Simulation summary

MnCoPt3Pd3 [P-4m2] (-3.6% uniaxial strain along [001]) was studied in DFT-PBE, where its net magnetic moment μ equals 0.96 μ_B/atom.
hexagonal-diamond Ge [P63/mmc] (+3.6% biaxial strain in the (10-10) plane) was studied in DFT-PBEsol, where its cell volume per atom equals 24.1 Å3/atom. When unstrained Ge (Fd-3m) is measured, the volume is 22.63 Å³/atom (diffraction).
magnesium germanium nitride [R3m] was studied in PBEsol0, where its computed band gap E_g equals 1.91 eV. Experiment gives MgGeN2 (Pna21) a band gap of 4.28 eV (film, optical transmittance).
An ultrathin sheet of Br1 I1 Sn1 was studied in DFT-r2SCAN, where its softest optical mode frequency at q = 0 (negative if unstable) equals 51.43 cm-1.
Al3 Cu3 Ru4 [C2/m] (under biaxial strain of -1.5% in the (001) plane) was studied in DFT-r2SCAN, where its cell volume per atom equals 12.8 Å3/atom.
Mo1 Si8 W3 [P2/m] (under biaxial strain of -2.4% in the (010) plane) was studied in DFT-PBEsol, where its cell volume per atom equals 12.8 Å3/atom.
Mg1 Tl3 [P6_3/mmc] (uniaxial strain ∥ [11-20]: +1.5%) was studied in DFT (LDA), where its cell volume per atom equals 25.2 Å3/atom.
Within MACE-MPA-0 (machine-learned potential), O5 Se1 Sn1 [Pnma] is found to have a cell volume per atom of 17.5 Å3/atom.